{"compound": "C₃H₆CrN₂O₆", "space_group": "P2₁/m, #11", "system": "-1.5% (001) biaxial strain", "method": "r2SCAN+rVV10", "cell parameter a [angstrom]": 7.372, "unit cell dimension b [angstrom]": 6.254, "unit cell dimension c [angstrom]": 8.143, "calculated density [g cm⁻³]": 2.069, "nearest-neighbor distance averaged over all atoms [angstrom]": 1.194, "shortest Cr–X distance (X in the first shell) [angstrom]": 1.561}
{"compound": "Na3AlF6", "space_group": "I4/mmm", "system": "at 20 GPa", "method": "HSE06", "cell parameter a [angstrom]": 5.470, "unit cell dimension c [angstrom]": 7.484, "calculated density [g cm⁻³]": 3.114, "nearest-neighbor distance averaged over all atoms [angstrom]": 1.828, "shortest Na–X distance (X in the first shell) [angstrom]": 1.942, "maximum first-shell bond length around sodium [angstrom]": 2.143, "experimental value": "Na3AlF6 (cryolite, P21/c) at ambient pressure: density 3 g/cm³"}
{"compound": "stannite Cu₂CdGeTe₄", "system": "-1.2% (001) biaxial strain", "method": "r²SCAN", "cell parameter a [angstrom]": 6.109, "unit cell dimension c [angstrom]": 12.17, "calculated density [g cm⁻³]": 6.014, "nearest-neighbor distance averaged over all atoms [angstrom]": 2.605, "shortest Cu–X distance (X in the first shell) [angstrom]": 2.563, "maximum first-shell bond length around copper [angstrom]": 2.563, "experimental value": "unstrained Cu2CdGeTe4 (stannite, I-42m): density 6.12 g/cm³ (300 K, X-ray); unstrained Cu2CdGeTe4 (tetragonal, I-42m): a = 6.127 Å (X-ray diffraction)"}
{"compound": "Ag₂CdSnTe₄ (silver cadmium tin telluride)", "space_group": "I4̄2m, #121", "system": "uniaxially strained by +2% along [001]", "method": "r²SCAN", "cell parameter a [angstrom]": 6.403, "unit cell dimension c [angstrom]": 13.29, "calculated density [g cm⁻³]": 5.835, "nearest-neighbor distance averaged over all atoms [angstrom]": 2.797, "shortest Ag–X distance (X in the first shell) [angstrom]": 2.785, "maximum first-shell bond length around silver [angstrom]": 2.785}
{"compound": "ZrNi2Si2", "space_group": "I4/mmm", "system": "+1% biaxial strain in the (001) plane", "method": "r²SCAN", "cell parameter a [angstrom]": 3.788, "unit cell dimension c [angstrom]": 9.547, "calculated density [g cm⁻³]": 6.419, "nearest-neighbor distance averaged over all atoms [angstrom]": 2.388, "shortest Zr–X distance (X in the first shell) [angstrom]": 2.920, "maximum first-shell bond length around zirconium [angstrom]": 3.047, "experimental value": "unstrained ZrNi2Si2 (I4/mmm): a = 3.75, c = 9.68 Å (diffraction)"}
{"compound": "Sr₄CrFeO₆ (strontium chromium iron oxide)", "space_group": "C2/m, #12", "system": "uniaxially strained by -1.6% along [001]", "method": "r²SCAN", "cell parameter a [angstrom]": 5.296, "unit cell dimension b [angstrom]": 13.03, "unit cell dimension c [angstrom]": 5.181, "calculated density [g cm⁻³]": 5.176, "nearest-neighbor distance averaged over all atoms [angstrom]": 2.165, "shortest Sr–X distance (X in the first shell) [angstrom]": 2.517}
{"compound": "C₆H₈Al₂O₄", "space_group": "P1̄, #2", "system": "uniaxially strained by +1% along [001]", "method": "rVV10", "cell parameter a [angstrom]": 4.976, "unit cell dimension b [angstrom]": 5.064, "unit cell dimension c [angstrom]": 8.326, "calculated density [g cm⁻³]": 1.671, "nearest-neighbor distance averaged over all atoms [angstrom]": 1.156, "shortest H–X distance (X in the first shell) [angstrom]": 0.980}
{"compound": "Y₃IrAl₃SnGe", "space_group": "P6̄, #174", "system": "uniaxially strained by -0.75% along [112̄0]", "method": "r²SCAN", "cell parameter a [angstrom]": 7.108, "unit cell dimension c [angstrom]": 4.270, "calculated density [g cm⁻³]": 6.529, "nearest-neighbor distance averaged over all atoms [angstrom]": 2.767, "shortest Ge–X distance (X in the first shell) [angstrom]": 2.801, "maximum first-shell bond length around germanium [angstrom]": 2.992}
{"compound": "SrTa2O6", "space_group": "P4/mmm", "method": "HSE06", "cell parameter a [angstrom]": 3.929, "unit cell dimension c [angstrom]": 7.957, "calculated density [g cm⁻³]": 7.375, "nearest-neighbor distance averaged over all atoms [angstrom]": 2.044}
{"compound": "Nb-V-Mo compound Nb₄V₂Mo₃", "space_group": "P3̄m1, #164", "method": "r²SCAN", "cell parameter a [angstrom]": 4.527, "unit cell dimension c [angstrom]": 8.172, "calculated density [g cm⁻³]": 8.715, "nearest-neighbor distance averaged over all atoms [angstrom]": 2.679, "shortest Nb–X distance (X in the first shell) [angstrom]": 2.690, "maximum first-shell bond length around niobium [angstrom]": 2.792}
{"compound": "PbSnMgTe₃ (lead tin magnesium telluride)", "space_group": "C2, #5", "method": "HSE06", "cell parameter a [angstrom]": 7.730, "unit cell dimension b [angstrom]": 13.31, "unit cell dimension c [angstrom]": 4.422, "calculated density [g cm⁻³]": 6.523, "nearest-neighbor distance averaged over all atoms [angstrom]": 3.047}
{"compound": "MgAu5Ag2", "space_group": "I4/mmm", "method": "r²SCAN", "cell parameter a [angstrom]": 4.074, "unit cell dimension c [angstrom]": 16.70, "calculated density [g cm⁻³]": 14.68, "nearest-neighbor distance averaged over all atoms [angstrom]": 2.881, "shortest Ag–X distance (X in the first shell) [angstrom]": 2.881, "maximum first-shell bond length around silver [angstrom]": 2.959}
{"compound": "Tl₄MnSnF₁₂ (thallium manganese tin fluoride)", "space_group": "R3̄m, #166", "system": "+1% (0001) biaxial strain", "method": "r²SCAN", "cell parameter a [angstrom]": 6.111, "unit cell dimension c [angstrom]": 29.24, "calculated density [g cm⁻³]": 6.423, "nearest-neighbor distance averaged over all atoms [angstrom]": 2.139, "shortest Tl–X distance (X in the first shell) [angstrom]": 2.971, "maximum first-shell bond length around thallium [angstrom]": 3.072}
{"compound": "Ga₃AlAs₃Sb", "space_group": "R3m, #160", "system": "-2.4% (0001) biaxial strain", "method": "HSE06", "cell parameter a [angstrom]": 3.997, "unit cell dimension c [angstrom]": 40.71, "calculated density [g cm⁻³]": 5.155, "nearest-neighbor distance averaged over all atoms [angstrom]": 2.460, "shortest Al–X distance (X in the first shell) [angstrom]": 2.449, "maximum first-shell bond length around aluminum [angstrom]": 2.659}
{"compound": "Hf-Ir compound Hf₅Ir", "space_group": "Cmmm, #65", "system": "P = 4 GPa", "method": "r²SCAN", "cell parameter a [angstrom]": 4.824, "unit cell dimension b [angstrom]": 9.933, "unit cell dimension c [angstrom]": 4.836, "calculated density [g cm⁻³]": 15.55, "nearest-neighbor distance averaged over all atoms [angstrom]": 2.867, "average Hf-site bond length (8 nearest neighbors) [angstrom]": 2.940}
{"compound": "oP10-iron tetraboride", "system": "-1.5% (001) biaxial strain", "method": "r²SCAN", "cell parameter a [angstrom]": 4.447, "unit cell dimension b [angstrom]": 5.175, "unit cell dimension c [angstrom]": 3.028, "calculated density [g cm⁻³]": 4.722, "nearest-neighbor distance averaged over all atoms [angstrom]": 1.735, "shortest B–X distance (X in the first shell) [angstrom]": 1.677, "experimental value": "FeB4 (orthorhombic Pnnm): a = 4.579, b = 5.298, c = 2.999 Å (single crystal X-ray diffraction, on the paper's own axes)"}
{"compound": "CH7Ga3O", "space_group": "P-1", "method": "rVV10", "cell parameter a [angstrom]": 6.465, "unit cell dimension b [angstrom]": 6.816, "unit cell dimension c [angstrom]": 8.597, "calculated density [g cm⁻³]": 2.335, "nearest-neighbor distance averaged over all atoms [angstrom]": 1.506, "shortest Ga–X distance (X in the first shell) [angstrom]": 1.553}
{"compound": "CaScAl6", "space_group": "P4/mmm", "system": "+3% biaxial strain in the (001) plane", "method": "r²SCAN", "cell parameter a [angstrom]": 4.309, "unit cell dimension c [angstrom]": 8.244, "calculated density [g cm⁻³]": 2.679, "nearest-neighbor distance averaged over all atoms [angstrom]": 2.957, "shortest Sc–X distance (X in the first shell) [angstrom]": 2.931, "maximum first-shell bond length around scandium [angstrom]": 3.047}
{"compound": "A15 Cr3Pt", "space_group": "Pm-3n", "method": "GGA-PBEsol", "cell parameter a [angstrom]": 4.613, "calculated density [g cm⁻³]": 11.88, "nearest-neighbor distance averaged over all atoms [angstrom]": 2.374, "experimental value": "a = 4.706 Å (A15)"}
{"compound": "Pb₄GeSi₇", "space_group": "P3m1, #156", "system": "P = 8 GPa", "method": "r²SCAN", "cell parameter a [angstrom]": 3.779, "unit cell dimension c [angstrom]": 22.64, "calculated density [g cm⁻³]": 6.510, "nearest-neighbor distance averaged over all atoms [angstrom]": 2.428, "shortest Pb–X distance (X in the first shell) [angstrom]": 2.526, "maximum first-shell bond length around lead [angstrom]": 2.716}
{"compound": "double perovskite La₂FeCoO₆", "space_group": "R3̄, #148", "method": "r²SCAN", "cell parameter a [angstrom]": 5.491, "unit cell dimension c [angstrom]": 13.19, "calculated density [g cm⁻³]": 7.068, "nearest-neighbor distance averaged over all atoms [angstrom]": 2.032}
{"compound": "Lu4AsTe3", "space_group": "Cmmm", "method": "r²SCAN", "cell parameter a [angstrom]": 8.508, "unit cell dimension b [angstrom]": 11.94, "unit cell dimension c [angstrom]": 4.168, "calculated density [g cm⁻³]": 9.079, "nearest-neighbor distance averaged over all atoms [angstrom]": 2.872, "shortest Te–X distance (X in the first shell) [angstrom]": 2.987}
{"compound": "BNH₅F", "space_group": "Cmc2₁, #36", "method": "HSE06+D3", "remark": "doubtful: two programs disagree under rev-vdW-DF2", "cell parameter a [angstrom]": 6.943}
{"compound": "LiCuAg₂Cl₄ (lithium copper silver chloride)", "space_group": "Fmm2, #42", "method": "GGA-PBEsol", "cell parameter a [angstrom]": 7.764, "unit cell dimension b [angstrom]": 7.765, "unit cell dimension c [angstrom]": 11.76, "calculated density [g cm⁻³]": 4.012, "nearest-neighbor distance averaged over all atoms [angstrom]": 2.367}
{"compound": "Ag-Cu-Ni-Sn compound Ag₃Cu₂NiSn₂", "space_group": "R3m, #160", "system": "P = 16 GPa", "method": "r²SCAN", "cell parameter a [angstrom]": 4.341, "unit cell dimension c [angstrom]": 21.46, "calculated density [g cm⁻³]": 10.62, "nearest-neighbor distance averaged over all atoms [angstrom]": 2.561, "shortest Cu–X distance (X in the first shell) [angstrom]": 2.499, "maximum first-shell bond length around copper [angstrom]": 3.135}
{"compound": "lithium cyanamide", "space_group": "I4/mmm, #139", "method": "GGA-PBEsol", "cell parameter a [angstrom]": 3.658, "unit cell dimension c [angstrom]": 8.694, "calculated density [g cm⁻³]": 1.539, "nearest-neighbor distance averaged over all atoms [angstrom]": 1.563, "shortest N–X distance (X in the first shell) [angstrom]": 1.235, "maximum first-shell bond length around nitrogen [angstrom]": 1.235, "experimental value": "a = 3.69, c = 8.67 Å (tetragonal), density 1.51 g/cm³ (tetragonal)"}
{"compound": "SrLa₂FeO₅ (strontium lanthanum iron oxide)", "space_group": "I4/mcm, #140", "method": "PBE+U", "cell parameter a [angstrom]": 6.875, "unit cell dimension c [angstrom]": 11.75}
{"compound": "C₆HBr₂N₃O₆", "space_group": "C2, #5", "system": "P = 1.5 GPa", "method": "r2SCAN+D3(BJ)", "cell parameter a [angstrom]": 9.896, "unit cell dimension b [angstrom]": 7.880, "unit cell dimension c [angstrom]": 6.050, "calculated density [g cm⁻³]": 2.672, "nearest-neighbor distance averaged over all atoms [angstrom]": 1.322, "shortest C–X distance (X in the first shell) [angstrom]": 1.079, "experimental value": "C6HBr2N3O6 (C2): a = 10.404, b = 8.095, c = 6.319 Å (296.2 K, X-ray diffraction, on the paper's own axes)"}
{"compound": "Cd₂PbSiAs₄", "space_group": "I4̄2m, #121", "method": "r²SCAN", "cell parameter a [angstrom]": 5.948, "unit cell dimension c [angstrom]": 12.17, "calculated density [g cm⁻³]": 5.860, "nearest-neighbor distance averaged over all atoms [angstrom]": 2.487}
{"compound": "Mn-Fe-Co compound MnFe₁₄Co", "space_group": "Cmmm, #65", "method": "GGA-PBEsol", "cell parameter a [angstrom]": 5.575, "unit cell dimension b [angstrom]": 7.888, "unit cell dimension c [angstrom]": 7.880, "calculated density [g cm⁻³]": 8.584, "nearest-neighbor distance averaged over all atoms [angstrom]": 2.409, "shortest Mn–X distance (X in the first shell) [angstrom]": 2.403}
{"compound": "Pb₂SeS", "space_group": "P4/mmm, #123", "system": "-1.5% (001) biaxial strain", "method": "r²SCAN", "cell parameter a [angstrom]": 4.237, "unit cell dimension c [angstrom]": 6.101, "calculated density [g cm⁻³]": 7.968, "nearest-neighbor distance averaged over all atoms [angstrom]": 2.996, "shortest S–X distance (X in the first shell) [angstrom]": 2.996, "maximum first-shell bond length around sulfur [angstrom]": 3.050}
{"compound": "VS₃ (vanadium sulfide)", "space_group": "P1̄, #2", "method": "rVV10", "cell parameter a [angstrom]": 3.360, "unit cell dimension b [angstrom]": 4.915, "unit cell dimension c [angstrom]": 9.196, "calculated density [g cm⁻³]": 3.321, "nearest-neighbor distance averaged over all atoms [angstrom]": 2.224, "shortest V–X distance (X in the first shell) [angstrom]": 2.425}